First-principles data

Compound  Symmetry  Case  Theory  Result  experiment
SrPbTi2O6  Pmm2  -  PBE  lattice parameter a 3.821 Å; unit cell dimension b 7.679 Å; lattice parameter c 4.721 Å; ρ 5.832 g/cc; mean nearest-neighbor separation 1.997 Å; minimum first-shell coordination distance d_min of Ti 1.759 Å  -
ordered W0.5Mo0.5SSe  P3m1  -  PBE+D3(BJ)  lattice parameter a 3.212 Å; lattice parameter c 12.39 Å; ρ 7.528 g/cc; mean nearest-neighbor separation 2.447 Å; minimum first-shell coordination distance d_min of S 2.404 Å; longest S–neighbour distance in the first coordination sphere 2.412 Å  -
WMoN2  Pmc21  +1.5% biaxial strain in the (100) plane  r²SCAN  lattice parameter a 2.829 Å; unit cell dimension b 5.089 Å; lattice parameter c 5.743 Å; ρ 12.36 g/cc; mean nearest-neighbor separation 2.177 Å; minimum first-shell coordination distance d_min of Mo 2.208 Å  -
Mn3ZnF8  P-42m  +1.2% uniaxial strain along [001]  PBEsol  lattice parameter a 5.147 Å; lattice parameter c 5.233 Å; ρ 4.577 g/cc; mean nearest-neighbor separation 2.061 Å; minimum first-shell coordination distance d_min of Mn 2.142 Å; longest Mn–neighbour distance in the first coordination sphere 2.367 Å  -
ZrSn3S6Te2  Cm  +2.4% biaxial strain in the (001) plane  PBE  lattice parameter a 13.49 Å; unit cell dimension b 8.323 Å; lattice parameter c 7.268 Å; ρ 4.337 g/cc; mean nearest-neighbor separation 2.636 Å; minimum first-shell coordination distance d_min of Zr 2.526 Å  -
WNbP2Br2  P-6m2  -0.8% biaxial strain in the (0001) plane  rev-vdW-DF2  lattice parameter a 3.242 Å; lattice parameter c 12.61 Å; ρ 7.214 g/cc; mean nearest-neighbor separation 2.559 Å; minimum first-shell coordination distance d_min of Br 2.655 Å; longest Br–neighbour distance in the first coordination sphere 2.655 Å  -
HfSiC2  P3m1  +1.5% biaxial strain in the (0001) plane  PBE  lattice parameter a 3.364 Å; lattice parameter c 16.58 Å; ρ 7.071 g/cc; mean nearest-neighbor separation 2.004 Å; minimum first-shell coordination distance d_min of Si 1.887 Å; longest Si–neighbour distance in the first coordination sphere 2.034 Å  -
AlB2N3  Cmcm  -  rev-vdW-DF2  lattice parameter a 2.662 Å; unit cell dimension b 14.41 Å; lattice parameter c 6.664 Å; ρ 2.355 g/cc; mean nearest-neighbor separation 1.501 Å  -
In5AlP4As2  Cm  +1% biaxial strain in the (001) plane  PBEsol  lattice parameter a 21.84 Å; unit cell dimension b 4.197 Å; lattice parameter c 7.161 Å; ρ 4.703 g/cc; mean nearest-neighbor separation 2.512 Å; minimum first-shell coordination distance d_min of As 2.484 Å  -
Sn3Ge5C2  Imm2  -  PBE  lattice parameter a 3.905 Å; unit cell dimension b 3.914 Å; lattice parameter c 28.67 Å; ρ 5.633 g/cc; mean nearest-neighbor separation 2.348 Å; minimum first-shell coordination distance d_min of Ge 2.191 Å  -
MnFe2Pd3Ni6  Pmm2  +1.6% biaxial strain in the (001) plane  PBEsol  lattice parameter a 3.667 Å; unit cell dimension b 3.684 Å; lattice parameter c 10.71 Å; ρ 9.621 g/cc; mean nearest-neighbor separation 2.544 Å; minimum first-shell coordination distance d_min of Mn 2.579 Å  -
ordered In0.5Al0.5As0.5Sb0.5  Pm  -  PBEsol  lattice parameter a 7.488 Å; unit cell dimension b 4.316 Å; lattice parameter c 7.499 Å; ρ 4.920 g/cc; mean nearest-neighbor separation 2.575 Å  -
TiNb2N3  I4/mmm  +2% uniaxial strain along [110]  PBE  lattice parameter a 3.118 Å; lattice parameter c 13.04 Å; ρ 7.224 g/cc; mean nearest-neighbor separation 2.144 Å; minimum first-shell coordination distance d_min of N 2.107 Å; longest N–neighbour distance in the first coordination sphere 2.231 Å  -
Ge2Y2Te5  P-3m1  -1% uniaxial strain along [1-100]  rev-vdW-DF2  lattice parameter a 4.267 Å; lattice parameter c 17.44 Å; ρ 5.768 g/cc; mean nearest-neighbor separation 2.982 Å; minimum first-shell coordination distance d_min of Y 2.961 Å; longest Y–neighbour distance in the first coordination sphere 3.210 Å  -
Mo4S5Se3  P3m1  +2% biaxial strain in the (0001) plane  rev-vdW-DF2  lattice parameter a 3.281 Å; lattice parameter c 24.92 Å; ρ 5.581 g/cc; mean nearest-neighbor separation 2.458 Å; minimum first-shell coordination distance d_min of Mo 2.426 Å; longest Mo–neighbour distance in the first coordination sphere 2.543 Å  -
In2AuCl3  P-3m1  at 1.5 GPa  PBEsol  lattice parameter a 4.181 Å; ρ 5.862 g/cc; mean nearest-neighbor separation 2.884 Å; minimum first-shell coordination distance d_min of In 3.030 Å; longest In–neighbour distance in the first coordination sphere 3.064 Å; volumetric change -3.818 %  -
ordered FeS0.25Te0.75  I4mm  -  PBE+D3(BJ)  lattice parameter a 5.028 Å; lattice parameter c 12.21 Å; ρ 6.867 g/cc; mean nearest-neighbor separation 2.366 Å; minimum first-shell coordination distance d_min of Te 2.558 Å; longest Te–neighbour distance in the first coordination sphere 2.561 Å  -
Ru5Cu2Al3  P2/m  -  PBEsol  lattice parameter a 6.603 Å; unit cell dimension b 2.961 Å; lattice parameter c 6.618 Å; ρ 9.155 g/cc; mean nearest-neighbor separation 2.547 Å; β angle of the conventional unit cell 90.12 deg  -
ZnO  -  -0.8% biaxial strain in the (0001) plane  PBEsol  lattice parameter a 3.204 Å; lattice parameter c 5.256 Å; ρ 5.783 g/cc; mean nearest-neighbor separation 1.964 Å; minimum first-shell coordination distance d_min of O 1.964 Å; longest O–neighbour distance in the first coordination sphere 1.970 Å  unstrained ZnO (wurtzite, P63mc): a = 3.24, c = 5.19 Å (varistor ceramic main phase, small amount of Co dissolved), density = 5.675 g/cm³ (298 K, X-ray)
ZrVWC2  R3m  -  PBEsol  lattice parameter a 3.092 Å; lattice parameter c 21.73 Å; ρ 9.690 g/cc; mean nearest-neighbor separation 2.124 Å; minimum first-shell coordination distance d_min of Zr 2.224 Å; longest Zr–neighbour distance in the first coordination sphere 2.224 Å  -
α-Sr2VO4  I4/mmm  -0.75% biaxial strain in the (110) plane  r²SCAN  lattice parameter a 3.795 Å; lattice parameter c 12.64 Å; ρ 5.296 g/cc; mean nearest-neighbor separation 2.089 Å; minimum first-shell coordination distance d_min of V 1.897 Å; longest V–neighbour distance in the first coordination sphere 1.995 Å  unstrained Sr2VO4 (I4/mmm): a = 3.827, c = 12.548 Å (powder, 20 K, high-resolution synchrotron XRD)
TiF2Br2  Cmmm  +1% biaxial strain in the (010) plane  PBE+D3(BJ)  lattice parameter a 3.949 Å; unit cell dimension b 15.98 Å; lattice parameter c 3.944 Å; ρ 3.277 g/cc; mean nearest-neighbor separation 2.144 Å; minimum first-shell coordination distance d_min of Br 2.401 Å  -
Ni4BiB3O10  Cm  -  PBE+U  lattice parameter a 7.663 Å; unit cell dimension b 15.66 Å; lattice parameter c 3.230 Å; β angle of the conventional unit cell 101.1 deg  -
Hf2Si2PI  P4mm  -1% uniaxial strain along [001]  PBEsol  lattice parameter a 3.567 Å; lattice parameter c 8.764 Å; ρ 8.502 g/cc; mean nearest-neighbor separation 2.661 Å; minimum first-shell coordination distance d_min of P 2.652 Å; longest P–neighbour distance in the first coordination sphere 2.652 Å  -